Computed values

compound  symmetry  case  functional  remark  result  experimental value
(110) tetragonal Ga3Co4Ge surface  P4/mmm, no. 123  thickness t = 6.0 Å  LDA  -  N(E) within ~0.2 eV of EF 0.696 states/eV per atom; spin polarisation near the Fermi level -1.00 %; maximum spin magnetic moment on a single atom 0.029 μB  -
rutile GeO2  P42/mnm  Te substituting for Ge, 12.5% Te  PBEsol  -  calculated largest energy gap near the Fermi level 0.615 eV; calculated occupied-unoccupied gap 0.615 eV  undoped GeO2 (rutile, P42/mnm): band gap = 4.6 eV (single crystal, spectroscopic ellipsometry)
LiH2OCl  Pmma  S substituting for Cl, 1 in 8  DSH  -  calculated occupied-unoccupied gap 4.540 eV; net μ_spin per cell 1 μB; maximum spin magnetic moment on a single atom 0.556 μB  -
cubic CoMoTaTi  F-43m, no. 216  -  EAM (force field)  -  vL (polycrystal) 4.726 km/s; transverse elastic wave velocity in the polycrystal 2.204 km/s; elastic-constant Debye temperature TD 295.4 K  -
(110) cubic FeCrSi surface  F-43m, no. 216  thickness t = 13.1 Å  MS2  -  E_vac − EF 4.6 eV  -
orthorhombic Mg2CaS3  Immm, no. 71  V_Ca^{0}, supercell size: 30 atoms, reference: pure elements  PET-OMat-S (machine-learned potential)  -  energy of formation 6.6 eV  -
Cr4N  Fdd2  (010) surface, 9.2 Å film  r2SCAN  -  E_surf 2.9 J/m²  -
cubic Li9NS3  Pm-3m, no. 221  Co_Li (8-fold site), on 1 of 36 sublattice sites  r2SCAN+rVV10  -  calculated largest energy gap near the Fermi level 1.441 eV; calculated occupied-unoccupied gap 1.441 eV  -
(110) orthorhombic Bi3LiO4At2 surface  Amm2, no. 38  thickness t = 5.9 Å  r2SCAN  -  calculated Eg^dir 1.629 eV  -
Cs2SiH6  P-3m1  -  LDA  -  orientationally averaged effective hole mass (harmonic average) 1.171 m_0  -
MgCd3PdPtCu6  R3m  -  r2SCAN  -  D_calc 9.606 g/cm³; mean distance to the closest neighbouring atom 2.614 Å; unit-cell edge length a 4.901 Å; c-axis length 26.04 Å; average bond length from Mg to its 16 closest atoms 2.977 Å; average bond length from Cd to its 16 closest atoms 2.993 Å  -
monoclinic CuSc2Se  P21/m, no. 11  N_Se, on 1 of 8 sublattice sites  r2SCAN  -  N(E) within ~0.4 eV of EF 0.634 states/eV per atom  -
(110) orthorhombic ZnZr3N surface  Cmcm, no. 63  thickness t = 12.7 Å  vdW-DF-cx  -  N(E) within ~0.2 eV of EF 0.898 states/eV per atom  -
Sc4PdCu2Ga  R-3m  neutral Cu vacancy, 32-atom cell  HSE06  -  N(E) within ~0.4 eV of EF 0.540 states/eV per atom  -
tetragonal BiPd6Ti  P4/mmm, no. 123  V_Pd^{0} (next to 2 Bi, 8 Pd and 2 Ti), supercell size: 32 atoms, reference: pure elements  PBEsol  -  energy of formation 1.6 eV  -
(101) tetragonal Al3PtRu2 surface  P4/mmm, no. 123  thickness t = 8.6 Å  HSE06  doubtful: it includes the strain energy of another functional's geometry  E_surf 2.7 J/m²  -
(100) tetragonal In2CuAgSe4 surface  I-42m, no. 121  thickness t = 11.8 Å  PBEsol  -  ionization potential 5.5 eV  -
(100) tetragonal CuMoTi6 surface  I4/mmm, no. 139  thickness t = 8.6 Å  EAM (force field)  -  E_surf 1.5 J/m²  -
monoclinic RuLa6Te5  C2/m, no. 12  -  r2SCAN  -  volume per atom 34 A^3/atom  -
(100) monoclinic GaInTe3 surface  C2, no. 5  thickness t = 6.4 Å  WC  doubtful: it includes the strain energy of another functional's geometry  E_surf 0.2 J/m²  -
tetragonal PH4Br  P4/nmm, no. 129  -  MACE-MPA-0+D3(BJ) (machine-learned potential)  -  volume per atom 13 A^3/atom  -
tetragonal PdCoSi  P4/nmm, no. 129  V_Pd^{0}, supercell size: 24 atoms, reference: pure elements  LDA  doubtful: it includes the strain energy of another functional's geometry  energy of formation 2.3 eV  -
hexagonal GaAu2Mg  P63/mmc, no. 194  -  HSE06  doubtful: it includes the strain energy of another functional's geometry  ΔEf -0.4 eV/atom  -
monoclinic Ga4B3As7  Cm, no. 8  V_As^{0} (site 6 of 7), supercell size: 42 atoms, reference: pure elements  OFR2  doubtful: it includes the strain energy of another functional's geometry  energy of formation 2.3 eV  -